## MgCd₂Se₃ (space group P3̄m1, trigonal)
WC results
cell volume per atom: 21.7 A^3/atom

## ordered CeMnSi₀.₂₅Ge₀.₇₅ (space group I4mm, tetragonal), P = 15 GPa
HSE06 hybrid DFT results
cell volume per atom: 16.7 A^3/atom

## In₂GaSb₃ (space group P3m1, trigonal)
PET-MAD-S 1.6+D3(BJ) (machine-learned potential) results
cell volume per atom: 32.4 A^3/atom

## KCdF₂Br (space group P4/mmm, tetragonal)
r2SCAN meta-GGA results
cell volume per atom: 21.8 A^3/atom

## MoBr₆ (space group R3̄, rhombohedral)
DFT-LDA results
cell volume per atom: 25.8 A^3/atom

## ordered Cd₀.₇₅Zn₀.₂₅Te (space group Amm2, orthorhombic), -3% uniaxial deformation along [100]
r²SCAN+rVV10+SOC results
cell volume per atom: 32.5 A^3/atom

## SrHg2In2 (space group I4/mmm)
PET-OMAD-S (machine-learned potential) results
cell volume per atom: 26.5 A^3/atom

## Ta₂CrIr (space group P4/mmm, tetragonal)
SCAN results
cell volume per atom: 15.0 A^3/atom

## Rb₃P (rubidium phosphide) (space group P6/mmm, hexagonal)
PET-OMat-S (machine-learned potential) results
cell volume per atom: 55.8 A^3/atom

## Ir₆Pb₅Ge (space group R32, rhombohedral)
r2SCAN meta-GGA results
cell volume per atom: 20.2 A^3/atom

## AuBr3 (space group P-1)
r²SCAN+D3(BJ)-ATM results
cell volume per atom: 31.2 A^3/atom
experimental value: AuBr3 (P21/c): volume 30.66 Å³/atom (diffraction)

## Co4Pd5 (space group I4/mmm)
r2SCAN meta-GGA results
cell volume per atom: 13.4 A^3/atom

## Nb2VAu (space group Ama2)
r2SCAN meta-GGA results
cell volume per atom: 16.8 A^3/atom

## ordered In₀.₇₅Ga₀.₂₅N (space group R3̄m, rhombohedral)
HSE06 hybrid DFT results
cell volume per atom: 11.7 A^3/atom

## HfTa2Mo (space group P4/mmm)
GGA-PBEsol results
cell volume per atom: 17.9 A^3/atom

## HfPtZn (space group P-62m)
r2SCAN meta-GGA results
cell volume per atom: 17.0 A^3/atom

## BaCaZn (space group I4mm)
GGA-PBEsol results
cell volume per atom: 33.9 A^3/atom

## Be₂Cd₃STe₄ (space group Imm2, orthorhombic)
HSE12s results
cell volume per atom: 27.4 A^3/atom

## ordered Sr₀.₅Ca₀.₅ZnTeO₅ (space group C2, monoclinic)
r2SCAN meta-GGA results
cell volume per atom: 13.2 A^3/atom

## ordered Ba₀.₅Sr₀.₅Sc₂S₂Se₂ (space group C222, orthorhombic)
GGA-PBEsol results
cell volume per atom: 27.7 A^3/atom

## ordered Cd₀.₂Hg₀.₄Zn₀.₄Te (space group I4̄m2, tetragonal)
r2SCAN meta-GGA results
cell volume per atom: 32.5 A^3/atom

## Ga₂AlPAs₂ (space group Imm2, orthorhombic)
GGA-PBEsol results
cell volume per atom: 21.9 A^3/atom

## anatase-type TaNO
PET-MAD-S 1.6+D3(BJ) (machine-learned potential) results
cell volume per atom: 12.8 A^3/atom
experimental value: TaNO (P21/c): volume 10.76 Å³/atom (diffraction)

## BaRuRhP₂ (space group I4̄m2, tetragonal)
HSE06 hybrid DFT results
cell volume per atom: 19.6 A^3/atom